First-principles data

Calculations on Pr3NaGe4O13 [P-1] with DD-r2SCANH (remark: 4f levels left out) yield a calculated electronic band gap of 6.71 eV.
With DFT-HSE06, we obtain for BiSb3Te3 [R-3m] a calculated electronic band gap of 0.00 eV.
Calculations on Zn2CaO3 [Immm] with DFT-HSE06 yield a calculated electronic band gap of 2.96 eV.
Calculations on Ba2O2F2 [C2/m] with DFT-r2SCAN yield a calculated electronic band gap of 3.86 eV.
With an optimally tuned hybrid with spin-orbit coupling, we obtain for Sn2Mg2AsP3 [C2] a calculated electronic band gap of 2.00 eV.
Calculations on Mg3CaBa4 [Pmmm] with DFT-r2SCAN yield a calculated electronic band gap of 0.00 eV.
With r2SCAN+rVV10, we obtain for BiAuBa [P-6m2] a calculated electronic band gap of 0.00 eV.
Calculations on orthorhombic indium molybdate with DFT-r2SCAN yield a calculated electronic band gap of 4.44 eV.
Calculations on antimony phosphate [P2_1/m] with DFT-HSE06 yield a calculated electronic band gap of 5.46 eV.
With DFT-r2SCAN, we obtain for Zr3Ba4O10 [I4/mmm] a calculated electronic band gap of 3.72 eV.
Calculations on InMgAgSe3 [C222_1] with DD-r2SCANH with spin-orbit coupling yield a calculated electronic band gap of 2.02 eV.
Calculations on Al2CuAgTe4 [I-4] with DFT-HSE06 yield a calculated electronic band gap of 2.13 eV.
Calculations on MoLuO4 [P2/c] with r2SCANh yield a calculated electronic band gap of 1.26 eV.
With DFT-HSE06, we obtain for Na2SiS3 [Cmc2_1] a calculated electronic band gap of 4.19 eV.
Calculations on BiTiNbO6 [Pna21] with DFT-HSE06 yield a calculated electronic band gap of 3.74 eV.
With HSEsol, we obtain for ErCsS2 [R-3m] (remark: 4f levels left out) a calculated electronic band gap of 2.87 eV.
Calculations on Co2Tb2Ge [Cmmm] with DFT-r2SCAN (remark: 4f levels left out) yield a calculated electronic band gap of 0.00 eV.
Calculations on Gd4AsSe3 [I4/mmm] with DFT-HSE06 yield a calculated electronic band gap of 0.00 eV.
Calculations on brownmillerite Sr2In2O5 [Ima2] with DFT-HSE06 yield a calculated electronic band gap of 2.36 eV.
With DD-r2SCANH with spin-orbit coupling, we obtain for beta-silver orthovanadate a calculated electronic band gap of 2.52 eV.
Calculations on strontium orthosilicate [Imma] with DFT-r2SCAN yield a calculated electronic band gap of 3.75 eV.
With G0W0 with spin-orbit coupling, we obtain for In2Ba3O6 [I4/mmm] a calculated electronic band gap of 2.52 eV. In experiments on it, the band gap is 2.8 eV (tetragonal, powder).
Calculations on GeS2 [Ibam] with DFT-HSE06 yield a calculated electronic band gap of 3.03 eV. In the lab, GeS2 (amorphous) shows an optical gap of 3.2 eV (298 K, approximate).
With DD-RSH-CAM with spin-orbit coupling, we obtain for SnGaCuSe4 [I-4] a calculated electronic band gap of 1.67 eV. As measured, SnGaCuSe4 (tetragonal) has a band gap of 1.42 eV.
With DFT-HSE06, we obtain for tantala [Pmmn] a calculated electronic band gap of 3.91 eV. Experimentally, Ta2O5 (phase not stated) has a band gap of 4.0 eV (n-type).
Calculations on tetragonal bismuth oxide iodide [P4/nmm] with HSE06+D3 yield a calculated electronic band gap of 2.43 eV. When it is measured, the band gap is 1.77 eV.
With r2SCAN+rVV10, we obtain for Sn2Rb2S3 [P2_1/c] a calculated electronic band gap of 2.07 eV.
With HSE06+D3, we obtain for magnesium chromate [Cmcm] a calculated electronic band gap of 3.95 eV.
Calculations on Cu2HgSiSeS3 [Pmn21] with r2SCANh yield a calculated electronic band gap of 1.32 eV.
Calculations on CaYCu3 [Cmcm] with DFT-r2SCAN yield a calculated electronic band gap of 0.00 eV.
Calculations on In2TeSe2 [I4_1md] with DFT-HSE06 yield a calculated electronic band gap of 2.20 eV.
With DFT-HSE06, we obtain for Hf5SrBa4O15 [R-3m] a calculated electronic band gap of 5.21 eV.